Simulation summary

When scheelite-type barium molybdate is calculated with r²SCAN, the quadrupole coupling size (Mo) is 1.97 MHz, the highest NQR line (Mo) is 0.591 MHz, the field gradient Vzz (O) is 2.12 ×10²¹ V/m², the field gradient's asymmetry (O) is 0.33, the quadrupole coupling size (O) is 1.31 MHz and the highest NQR line (O) is 0.386 MHz. In experiments on it, the quadrupole coupling is 1.68 MHz (for Mo, for ⁹⁵Mo). We ran r²SCAN on OsZnCa2O6 (#14) and found that its quadrupole coupling size (Zn) is 5.16 MHz and its highest NQR line (Zn) is 1.47 MHz. When TiCr2ZnO6 (#146) is calculated with r2SCAN+U, the quadrupole coupling size (Ti) is 21.2 MHz and the highest NQR line (Ti) is 4.55 MHz. We ran r²SCAN on BaRuB2O6 (#167) and found that its quadrupole coupling size (Ru) is 234 MHz, its highest NQR line (Ru) is 70.2 MHz, its field gradient Vzz (B) is 2.67 ×10²¹ V/m², its field gradient's asymmetry (B) is 0.00, its quadrupole coupling size (B) is 2.62 MHz and its highest NQR line (B) is 1.31 MHz.